Calculated properties

When GaAs (F-43m) is measured, the bulk modulus is 78.4 GPa (zincblende).
Q: What does revTPSS give for zinc blende gallium(III) arsenide in F-43m?
A: The bulk modulus K is 67 GPa.

When NaIn(TeO3)2 (Pbca) is measured, the volume is 14.96 Å³/atom (298 K, diffraction).
Task: estimate the vdW-DF-cx result for NaIn(TeO3)2 in Pbca.
Answer: V/N 15 Å³ per atom

Q: What does optB86b-vdW give for ThOS (thorium oxide sulfide) in P4/nmm?
A: The heat of formation is -3.2 eV atom⁻¹.

In experiments on AlAs (F-43m), the smallest direct gap is 3.14 eV (zincblende, 300 K, transmission).
Task: estimate the DFT-HSE06 result for B3 aluminium arsenide.
Answer: calculated minimum direct band gap 2.85 eV

Q: What does PBE+D3 give for CsInCl3 in I4/m?
A: The heat of formation is -1.6 eV atom⁻¹.

Q: What does PBE+D3 give for BaSn5 in P6/mmm?
A: The heat of formation is -0.4 eV atom⁻¹.

Experiment gives Nd2Te3 (Th3P4 type, I-43d) a band gap of 0.6 eV.
Task: estimate the r²SCAN0 result for Nd2Te3 (neodymium sesquitelluride) in Pnma (remark: 4f levels left out).
Answer: calculated minimum direct band gap 1.21 eV

Q: What does DFT-HSE06 give for MgB4 (magnesium tetraboride) in Pnma?
A: The calculated bandgap is 0.7 eV.

Experimentally, CdCr2Se4 (Fd-3m) has a band gap of 1.3 eV (spinel, 298 K, approximate).
Q: What does r²SCAN+DMFT at 600 K, paramagnetic give for cadmium selenochromite spinel (single point on the r2SCAN geometry)?
A: The calculated bandgap is 1.4 eV.

Experimentally, As4S3 (Pnma) has a volume of 26.28 Å³/atom (diffraction).
Q: What does RPBE give for dimorphite (tetraarsenic trisulfide) (remark: it relaxed far from the starting structure)?
A: The V/N is 51 Å³ per atom.

Experiment gives Tm2ZnS4 (Pnma) a band gap of 3.6 eV (olivine type).
Task: estimate the PBE+D3 result for Tm2ZnS4 in Pnma (remark: 4f levels left out).
Answer: calculated minimum direct band gap 2.32 eV

In experiments on SrS (Fm-3m), the band gap is 4.1 eV.
Q: What does LAK give for rock salt strontium sulphide in Fm-3m (structure from r2SCAN with the rVV10 vdW correction)?
A: The calculated bandgap is 3.1 eV.

When CuNb3O8 (P21/c) is measured, the smallest direct gap is 1.45 eV (powder, optical absorption edge).
Q: What does an optimally tuned hybrid with spin-orbit coupling give for CuNb3O8 in P2_1/c (single point on the r2SCAN geometry)?
A: The calculated minimum direct band gap is 2.05 eV.

Task: estimate the DFT-PBE result for NaLiHSiB3O8 in P21/c.
Answer: isotropic modulus of rigidity 34.8 GPa, polycrystalline elastic modulus E 85.6 GPa, aggregate Poisson's ratio 0.229, second-order elastic constant C11 117 GPa, second-order elastic constant C12 24.7 GPa and second-order elastic constant C13 10.4 GPa

Task: estimate the RPBE result for BaCuSF (barium copper sulfide fluoride) in P4/nmm.
Answer: heat of formation -2.0 eV atom⁻¹

Measurements on TlBr (Pm-3m) find a volume of 31.52 Å³/atom (diffraction).
Task: estimate the DFT-HSE06 result for CsCl-type thallous bromide in Pm-3m.
Answer: V/N 33 Å³ per atom

In the lab, Ni2SiO4 (Fd-3m) shows a shear modulus of 106 GPa (spinel, single crystal, 298 K), a C11 of 366 GPa (spinel, single crystal, 298 K) and a C12 of 155 GPa (single crystal, 293 K, Brillouin spectroscopy). In the lab, Ni2SiO4 (olivine, Pnma) shows a Poisson's ratio of 0.29 (single crystal, 298 K, Hill average of single-crystal constants, Brillouin scattering).
Q: What does r²SCAN+D3 give for Ni2SiO4 (nickel(II) orthosilicate) in Fd-3m?
A: The isotropic modulus of rigidity is 108 GPa, the polycrystalline elastic modulus E is 281 GPa, the aggregate Poisson's ratio is 0.302, the second-order elastic constant C11 is 387 GPa, the second-order elastic constant C12 is 161 GPa and the second-order elastic constant C13 is 161 GPa.

Experimentally, YB4 (P4/mbm) has a formation enthalpy of -261.7 kJ/mol (UB4 type, 298 K, reaction calorimetry with Pt).
Task: estimate the BLYP result for YB4 (yttrium tetraboride) in P4/mbm.
Answer: heat of formation -0.6 eV atom⁻¹

Measurements on KCuF3 (I4/mcm) find a = 5.855, c = 7.852 Å (tetragonal distorted perovskite, X-ray diffraction).
Task: estimate the DFT-HSE06 result for tetragonal potassium copper trifluoride in I4/mcm.
Answer: lattice parameter along the a axis 5.943 angstrom and c-axis length 7.841 angstrom

Experiment gives NdN (Fm-3m) a = 5.14 Å (NaCl type, structure type probable).
Q: What does revTPSS give for NaCl-type neodymium mononitride?
A: The lattice parameter along the a axis is 5.142 angstrom.

Q: What does PBE0 give for Cs2SnI6 in Fm-3m?
A: The heat of formation is -1.0 eV atom⁻¹.

In experiments on MgNi3C (Pm-3m), the Debye temperature is 284 K (calorimetric, T³ term of the low-temperature heat capacity).
Q: What does revPBE+D3 give for MgNi3C in Pm-3m?
A: The longitudinal elastic wave velocity is 6.47 km s⁻¹, the transverse sound velocity is 3.12 km s⁻¹ and the T_Debye is 460 K.

Task: estimate the optB86b-vdW result for Zr2SnC MAX phase in P63/mmc.
Answer: second-order elastic constant C33 243 GPa, second-order elastic constant C44 96.1 GPa and second-order elastic constant C66 83.4 GPa

When La2O3 (Ia-3) is measured, a = 11.38 Å (bixbyite type).
Q: What does RPBE give for cubic lanthanum(III) oxide in Ia-3?
A: The lattice parameter along the a axis is 11.500 angstrom.

As measured, Tl2TeI6 (P21/c) has an optical gap of 1.47 eV (optical).
Q: What does BLYP give for Tl2TeI6 in P2_1/c (remark: it relaxed far from the starting structure)?
A: The calculated minimum direct band gap is 1.63 eV.

As measured, Sn (Fd-3m) has a = 6.489 Å (alpha).
Q: What does B3LYP give for α-elemental tin in Fd-3m?
A: The lattice parameter along the a axis is 6.673 angstrom.

Q: What does HSEsol give for PbBrF in P4/nmm?
A: The bulk modulus K is 46 GPa.

In the lab, SrHfO3 (Pnma) shows a band gap of 6.1 eV (film, spectroscopic ellipsometry).
Q: What does HLE17 give for orthorhombic perovskite strontium hafnium oxide in Pnma (single point on the r2SCAN geometry)?
A: The calculated bandgap is 4.6 eV.

Experiment gives Fe3Si (Fm-3m) a volume of 11.34 Å³/atom (diffraction).
Task: estimate the r²SCANh result for Fe3Si (triiron silicide) in Fm-3m.
Answer: V/N 11 Å³ per atom

In experiments on AgSbO3 (Fd-3m), the optical gap is 2.3 eV (at room temperature, by spectroscopic ellipsometry, on a polished pressed pellet).
Q: What does HSE06, corrected for spin-orbit coupling give for pyrochlore silver metaantimonate?
A: The calculated bandgap is 2.0 eV.

As measured, VBO3 (R-3c) has a = 4.573, c = 14.32 Å (diffraction).
Q: What does RPBE give for calcite-type VBO3 in R-3c?
A: The lattice parameter along the a axis is 4.672 angstrom and the c-axis length is 14.884 angstrom.

Q: What does HSEsol give for B11 ZrAg in P4/nmm?
A: The heat of formation is -0.1 eV atom⁻¹.